Computed values

strontium magnesium mercury arsenide Sr2MgHgAs4 in I-4m2
functional: HSE
remark: doubtful: it includes the strain energy of another functional's geometry
E_f: -0.75 eV per atom

Y3TaO7 in Cmcm, -2% biaxial strain in the (010) plane
functional: r²SCAN
remark: doubtful
average electron effective mass: 1.02 m_0

TaNi intermetallic in Pnma
functional: DFT-LDA
density of electronic states g(E) within roughly 0.2 eV on either side of the Fermi level: 0.828 states/eV per atom

SnSbF5 in P1, in the unit cell of GeSbF5
functional: HSE
computed smallest direct gap: 5.139 eV

sodium niobium oxide NaNbO3 in Pm-3m, under 2 GPa
functional: WC
cell volume per atom: 12.2 Å^3/atom
observed: NaNbO3 (Pm-3m) at ambient pressure: volume 12.24 Å³/atom (diffraction)

MgAs4O8 in P-1
functional: HSE
nearest-neighbor distance averaged over all atoms: 1.828 Å
lattice parameter a: 5.680 Å
b-axis length: 5.930 Å
mean distance d_avg of the 6 nearest atoms from the As site: 2.290 Å

F in Fmmm, under 6 GPa
functional: rev-vdW-DF2
computed electronic band gap: 1.37 eV

KSeO4 in P-1, +2.25% uniaxial strain along [100]
functional: GGA-PBEsol
computed smallest direct gap: 3.160 eV

Fe2Pd2Ni3 in C2/m, +1.6% biaxial strain in the (001) plane, other dimensions held
functional: PET-OMat-S (machine-learned potential)
total energy per atom referenced to zero strain: 3.814 meV atom⁻¹
mean in-plane stress (negative in compression): -0.159 GPa

copper vanadium oxide CuV3O8 in C2/m, (010) plane strained biaxially by -1%
functional: GGA-PBEsol
density of electronic states g(E) within roughly 0.4 eV on either side of the Fermi level: 0.366 states/eV per atom
maximum spin magnetic moment on a single atom: 0.201 μB

Ta7Pd6 intermetallic in R-3m, in the unit cell of Ta7Ni6
functional: MACE-MPA-0 (machine-learned potential)
K_0: 355 GPa

InGa3Al2As2Sb4 in P1, +2% uniaxial strain along [010]
functional: r²SCAN
total energy per atom referenced to zero strain: 3.049 meV atom⁻¹
longitudinal stress in uniaxial tension (+) or compression (−): 1.791 GPa